When Li₄Ni₃Co(PO₄)₄ (Pm) is calculated with r2SCAN+U, the largest atomic moment is 2.62 μB, the magnetisation is 0.04 T and the lead of parallel spins over the best other order is -8 meV per magnetic atom.
We ran r2SCAN meta-GGA on CaCo₂Ni₃ (Cmmm) and found that its largest atomic moment is 1.94 μB, its magnetisation is 0.71 T, its size of the spin polarisation at Fermi level is 62 % and its lead of parallel spins over the best other order is 23 meV per magnetic atom.
When Ti₄AlSb₂ (I4/mcm) is calculated with r2SCAN meta-GGA (remark: the magnetic order is undecided), the largest atomic moment is 0.71 μB, the magnetisation is 0.32 T, the size of the spin polarisation at Fermi level is 24 % and the lead of parallel spins over the best other order is 3 meV per magnetic atom.
When Ru₂FeSi (Fm3̄m) is calculated with r2SCAN meta-GGA, the largest atomic moment is 3.21 μB, the magnetisation is 0.94 T, the size of the spin polarisation at Fermi level is 80 % and the lead of parallel spins over the best other order is 107 meV per magnetic atom. Experiment gives it an ordered moment of 3.7 μB (Heusler, L21/B2, for Fe, 4.2 K).
We ran r2SCAN+U on V₃MoO₆ (Pna2₁) and found that its largest atomic moment is 1.65 μB, its magnetisation is 0.62 T and its lead of parallel spins over the best other order is -33 meV per magnetic atom.
We ran r2SCAN+U on InV₂O₅ (Cmcm) (remark: the magnetic order is undecided) and found that its largest atomic moment is 1.17 μB, its magnetisation is 0.36 T, its size of the spin polarisation at Fermi level is 100 % and its lead of parallel spins over the best other order is 2 meV per magnetic atom.
When Co(NO3)2·2H2O (P21/c) is calculated with r2SCAN+U, the largest atomic moment is 2.62 μB, the magnetisation is 0.00 T and the lead of parallel spins over the best other order is -6 meV per magnetic atom.
We ran r2SCAN meta-GGA on quadruple perovskite LaCu₃Fe₄O₁₂ and found that its largest atomic moment is 3.37 μB, its magnetisation is 0.82 T, its size of the spin polarisation at Fermi level is 93 % and its lead of parallel spins over the best other order is 19 meV per magnetic atom. In the lab, LaCu3Fe4O12 (Im-3) shows an ordered moment of 4 μB (for Fe, 50 K, neutron powder diffraction).
We ran r2SCAN meta-GGA on AgCr₅S₈ (Cm) (remark: the magnetic order is undecided) and found that its largest atomic moment is 2.79 μB and its magnetisation is 0.66 T.
We ran r2SCAN meta-GGA on Mn₄Co₃ (R3̄) and found that its largest atomic moment is 3.44 μB, its magnetisation is 1.83 T, its size of the spin polarisation at Fermi level is 85 % and its lead of parallel spins over the best other order is -116 meV per magnetic atom.
When FeCrO₃ (R3c) is calculated with r2SCAN meta-GGA, the largest atomic moment is 3.73 μB, the magnetisation is 0.00 T and the lead of parallel spins over the best other order is -213 meV per magnetic atom.
When MgCrV(PO₄)₂F₂ (P1̄) is calculated with r2SCAN+U, the largest atomic moment is 2.45 μB, the magnetisation is 0.00 T and the lead of parallel spins over the best other order is -1 meV per magnetic atom.
When Y₃GaO (Cmcm) is calculated with r2SCAN meta-GGA, the largest atomic moment is 0.11 μB, the magnetisation is 0.00 T and the size of the spin polarisation at Fermi level is 0.00 %.
When Sc₂Mn₁₂GaGe₁₁ (P6̄m2) is calculated with r2SCAN meta-GGA, the largest atomic moment is 2.53 μB, the magnetisation is 0.02 T, the size of the spin polarisation at Fermi level is 18 % and the lead of parallel spins over the best other order is -13 meV per magnetic atom.
We ran HSE06 hybrid DFT on Ba₂LaCu₂TaO₈ (P4/mmm) and found that its largest atomic moment is 0.68 μB, its magnetisation is 0.00 T and its lead of parallel spins over the best other order is -134 meV per magnetic atom.
When Ba₃Mn₂O₈ (barium manganate(V)) (R3̄m) is calculated with r2SCAN+U, the largest atomic moment is 1.53 μB, the magnetisation is 0.00 T and the lead of parallel spins over the best other order is -2 meV per magnetic atom.
We ran r2SCAN meta-GGA on Y₂Mn₂Co₁₅ (R3̄m) and found that its largest atomic moment is 3.49 μB, its magnetisation is 1.50 T, its size of the spin polarisation at Fermi level is 45 % and its lead of parallel spins over the best other order is 112 meV per magnetic atom.
When V₂OF₅ (P1) is calculated with r2SCAN+U, the largest atomic moment is 1.45 μB, the magnetisation is 0.35 T and the lead of parallel spins over the best other order is 2 meV per magnetic atom.
When Mn5Co2 (C2/m) is calculated with r2SCAN meta-GGA, the largest atomic moment is 3.41 μB, the magnetisation is 0.00 T and the size of the spin polarisation at Fermi level is 0.00 %.
When NiPSe₃ (nickel phosphorus triselenide) (C2/m) is calculated with r2SCAN+rVV10, the largest atomic moment is 1.32 μB, the magnetisation is 0.00 T and the lead of parallel spins over the best other order is -63 meV per magnetic atom.
When K₂Mn₃O₇ (P1̄) is calculated with r2SCAN meta-GGA, the largest atomic moment is 2.41 μB, the magnetisation is 0.00 T and the lead of parallel spins over the best other order is -14 meV per magnetic atom.
We ran r2SCAN+U on GaV2O5 (P-1) and found that its largest atomic moment is 1.51 μB, its magnetisation is 0.00 T and its lead of parallel spins over the best other order is -6 meV per magnetic atom.
We ran r2SCAN+U on SrFeSbO5 (Pbam) and found that its largest atomic moment is 3.91 μB, its magnetisation is 0.00 T and its lead of parallel spins over the best other order is -5 meV per magnetic atom.
We ran r2SCAN+U on Ba₂V₃O₈(OH) (P2₁/m) and found that its largest atomic moment is 1.52 μB, its magnetisation is 0.00 T and its lead of parallel spins over the best other order is -10.4 meV per magnetic atom.